optB88-vdW gives Ge2Sb2Se5 [Cm] (-0.8% biaxial strain in the (010) plane) (remark: doubtful: the gap is so narrow that the bands may be crossed or inverted) a computed E_gap of 0.05 eV. PBEsol+D3(BJ) predicts that BiSbTe₃ [No. 12] (C2/m order with 56% unlike pairs) has a ΔH_f of -0.16 eV per atom. PBE gives ReSSe [No. 164] (remark: doubtful: it includes the strain energy of another functional's geometry) a ΔH_f of -0.19 eV per atom. PBEsol predicts that Li3VNi3O8 [R-3m] has a magnetization M of 0.27 Bohr magnetons per atom. PBE predicts that SnSi₂ [No. 156] has a G_H of 41.94 GPa, a modulus of elasticity (Hill average) of 103.0 GPa, a stiffness matrix element C11 of 121.9 GPa, a stiffness matrix element C12 of 34.98 GPa, a stiffness matrix element C13 of 29.15 GPa and a stiffness matrix element C33 of 137.3 GPa. PBEsol predicts that an ultrathin sheet of tungsten diselenide has an E_vac − E_VBM of 5.12 eV. LDA gives ZrHfS₄ [No. 11] a computed E_gap of 0.64 eV. vdW-DF2 predicts that Sn3Ge2C9 [R3m] has an atomic volume of 13.7 Å³ per atom. Buckingham (force field) gives titania [No. 152] (-0.75% uniaxial strain along [0001]) an atomic volume of 21.4 Å³ per atom. In experiments on unstrained TiO2 (P42/mnm), the volume is 10.41 Å³/atom (diffraction). PBE predicts that Ho₂O₂Se [No. 164] has a magnetization M of 1.60 Bohr magnetons per atom. r2SCAN gives SnMg₂SiN₄ [No. 5] (+1.2% biaxial strain in the (001) plane) an effective mass of electrons of 0.27 m0. PBE gives Ba₃C [No. 193] an atomic volume of 48.3 Å³ per atom. rigid-ion Morse (force field) predicts that CoNiTi2O6 [R3] has a G_H of 77.57 GPa, a modulus of elasticity (Hill average) of 201.3 GPa, a stiffness matrix element C11 of 326.8 GPa, a stiffness matrix element C12 of 129.2 GPa, a stiffness matrix element C13 of 81.08 GPa and a stiffness matrix element C33 of 272.1 GPa. rSCAN predicts that Ga₃P₂As [No. 119] has an atomic volume of 21.3 Å³ per atom. rigid-ion Morse (force field) gives ZnMgO₂ [No. 31] an atomic volume of 11.8 Å³ per atom. PBE+D3(BJ) predicts that MoWO₂S₂ [No. 187] (at 6 GPa) (remark: without LO-TO splitting) has an ω_max(Γ) of 684 cm-1. LDA gives NbTaV₂S₈ [No. 12] a ΔH_f of -1.03 eV per atom. PBE predicts that SnSeO₄ [No. 62] has a directional harmonic mean hole mass ⟨1/m_h*⟩⁻¹ of 1.255 m0. PBEsol predicts that Zr₃HfO₈ [No. 115] (+6.75% shear strain between [001] and [110]) has an average nearest-neighbour interatomic distance of 2.064 Å, a shortest O nearest-neighbour distance of 2.055 Å and a distance from oxygen to the furthest atom in its first coordination sphere of 2.075 Å. PBE gives LiMn2Te4 [Fd-3m] (spins ferromagnetic) a lattice parameter along the a axis of 11.48 Å, a mass density of 5.513 g/cm³ and an average nearest-neighbour interatomic distance of 2.709 Å. HSE06@PBE predicts that Rb₅Cl₃Br₂ [No. 71] has a computed minimum direct band gap of 5.676 eV. GFN1-xTB (tight binding) predicts that GeSi₄ [No. 160] (+3% uniaxial strain along [0001]) has an effective mass of electrons of 0.36 m0. PBE gives silicon-I an atomic volume of 20.4 Å³ per atom. As measured, it has a volume of 20.02 Å³/atom (298 K, diffraction). HSE06@PBE predicts that an ultrathin sheet of Ge₄SSeTe₂ has an E_vac − E_CBM of 3.52 eV. PBE+U predicts that CrLa₃O₆ [No. 36] has an atomic volume of 16.2 Å³ per atom. RPBE gives Ni₂RuSi₆ [No. 139] a N(E) within ~0.2 eV of E_F of 0.286 states/eV per atom. PBEsol gives Ni₂Co₂GeSi₃ [No. 6] a lattice parameter along the a axis of 5.217 Å, a b lattice parameter of 3.158 Å, a c of 5.787 Å, a mass density of 6.829 g/cm³, an average nearest-neighbour interatomic distance of 2.270 Å and an angle β between the conventional lattice vectors a and c of 90.03 °. LDA gives Hf2ZrNb3N6 [P3m1] (-1% biaxial strain in the (0001) plane) a lattice parameter along the a axis of 3.101 Å, a c of 15.43 Å, a mass density of 10.48 g/cm³, an average nearest-neighbour interatomic distance of 2.194 Å, a shortest Hf nearest-neighbour distance of 2.192 Å and a distance from hafnium to the furthest atom in its first coordination sphere of 2.206 Å. r2SCAN gives TiZrBa₂O₆ [No. 123] (+2% uniaxial strain along [001]) a lattice parameter along the a axis of 4.099 Å, a c of 8.329 Å, a mass density of 6.048 g/cm³, an average nearest-neighbour interatomic distance of 2.189 Å, a shortest O nearest-neighbour distance of 1.977 Å and a distance from oxygen to the furthest atom in its first coordination sphere of 2.187 Å. r2SCAN gives germanium monosulfide [No. 194] a ΔH_f of -0.05 eV per atom. In the lab, GeS (orthorhombic, Pnma) shows a formation enthalpy of -69 kJ/mol. LDA predicts that sodium iodide [No. 225] (+1.2% biaxial strain in the (001) plane) has a computed E_gap of 3.79 eV. Measurements on unstrained NaI (Fm-3m) find a band gap of 5.89 eV. r2SCAN predicts that Co₂SrB₂O₆ [No. 121] has a magnetization M of 0.00 Bohr magnetons per atom.